Calculated properties

When cubic Tm₂S₃ [#206] is calculated with r2SCAN+D3, the formation energy from the elements is -2.4 eV/atom.
When H-phase Ti₂AlC is calculated with optB86b-vdW, the formation energy from the elements is -0.8 eV/atom.
When C16 Zr₂Ni [#140] is calculated with HSEsol, the formation energy from the elements is -0.3 eV/atom. As measured, it has a formation enthalpy of -93.5 kJ/mol (by direct synthesis calorimetry).
When stannite Cu₂CdSnSe₄ [#121] is calculated with r2SCAN+D3, the formation energy from the elements is -0.4 eV/atom.
We ran r2SCAN+D4 on orthorhombic Cr₃B₄ [#71] and found that its formation energy from the elements is -0.4 eV/atom. In experiments on it, the formation enthalpy is -281.2 kJ/mol, or -0.4163 eV/atom (orthorhombic, 298 K).
We ran BLYP on M-type hexaferrite SrFe₁₂O₁₉ and found that its formation energy from the elements is -1.5 eV/atom.
When hexagonal Ti₅Si₃ [#193] is calculated with RPBE, the formation energy from the elements is -0.7 eV/atom. As measured, Ti5Si3 (P63/mcm) has a formation enthalpy of -579.5 kJ/mol, or -0.7508 eV/atom (hexagonal, 298 K).
When monoclinic KAsSe₂ [#9] is calculated with r2SCANh, the formation energy from the elements is -0.7 eV/atom.
When Ni2SiO4 [Fd-3m] is calculated with HSE06+D3 (remark: D3 may have made this false), the formation energy from the elements is -2.1 eV/atom. Experiment gives it a formation enthalpy of -328 kcal/mol (spinel, 298 K).
We ran revTPSS on Pb3(B3O7)(NO3) [Pnma] and found that its formation energy from the elements is -1.6 eV/atom.
When kesterite Cu₂ZnGeSe₄ is calculated with DFT (r2SCAN), the formation energy from the elements is -0.4 eV/atom.
When MnGeP₂ chalcopyrite is calculated with r2SCANh, the formation energy from the elements is -0.3 eV/atom.
We ran optB86b-vdW on monoclinic TiCl₄ [#14] and found that its formation energy from the elements is -1.8 eV/atom.
When olivine Co₂SiO₄ is calculated with r2SCANh, the formation energy from the elements is -2.1 eV/atom. When it is measured, the formation enthalpy is -1399 kJ/mol (298 K).
When cubic Fe₃Al₂Si₃O₁₂ [#230] is calculated with vdW-DF-cx, the formation energy from the elements is -2.3 eV/atom. Measurements on it find a formation enthalpy of -5264.7 kJ/mol (almandine, 298 K).
When MnV2O4 [Fd-3m] is calculated with HSEsol, the formation energy from the elements is -2.6 eV/atom.
When BiO(IO3) [Pca21] is calculated with DFT (PBE), the formation energy from the elements is -0.7 eV/atom.
When orthorhombic Ni₃B [#62] is calculated with r2SCAN+D4, the formation energy from the elements is -0.3 eV/atom. As measured, it has a formation enthalpy of -88.9 kJ/mol (orthorhombic, 298 K).
When cubic CsSnCl₃ is calculated with HSEsol, the formation energy from the elements is -1.5 eV/atom.
We ran PBE0 on orthorhombic NaBaP₃O₉ [#19] and found that its formation energy from the elements is -2.5 eV/atom.
When LaB6 [Pm-3m] is calculated with BLYP, the formation energy from the elements is -0.6 eV/atom. Measurements on it find a formation enthalpy of -400 kJ/mol (cubic hexaboride).
When scheelite-type BaWO₄ [#88] is calculated with DFT (PBE), the formation energy from the elements is -2.7 eV/atom. Experiment gives it a formation enthalpy of -1703 kJ/mol (298 K).
When orthorhombic CaBr₂ is calculated with BEEF-vdW, with its ensemble's spread, the formation energy from the elements is -2.1 eV/atom. Measurements on it find a formation enthalpy of -682.8 kJ/mol.
When hexagonal ReB₄ [#194] is calculated with revPBE+D3, the formation energy from the elements is -0.3 eV/atom.
When monoclinic CeWO₄Cl [#7] is calculated with DFT (PBEsol), the formation energy from the elements is -2.6 eV/atom.
We ran HSEsol on orthorhombic Rh₂Si [#62] and found that its formation energy from the elements is -1.0 eV/atom.
When R-phase BiFeO₃ is calculated with B3LYP, the formation energy from the elements is -1.4 eV/atom.
When TiBr4 [Pa-3] is calculated with LAK, the formation energy from the elements is -1.3 eV/atom. When it is measured, the formation enthalpy is -616.5 kJ/mol (powder, 298.15 K, calorimetry of the direct reaction of titanium with bromine).
When monoclinic PbCrO₄ is calculated with SCAN, the formation energy from the elements is -1.7 eV/atom. Experiment gives it a formation enthalpy of -930.9 kJ/mol (298.15 K).
When triclinic WOF₄ [#2] is calculated with rev-vdW-DF2, the formation energy from the elements is -2.7 eV/atom. In experiments on WOF4 (C2/m), the formation enthalpy is -1407 kJ/mol (298 K).
We ran HSE06, corrected for spin-orbit coupling on trigonal CaMg₂Bi₂ [#164] and found that its formation energy from the elements is -0.6 eV/atom.
When CeS [Fm-3m] is calculated with rev-vdW-DF2, the formation energy from the elements is -2.1 eV/atom. Experiment gives CeS (Fm-3m) a formation enthalpy of -459.4 kJ/mol (298 K).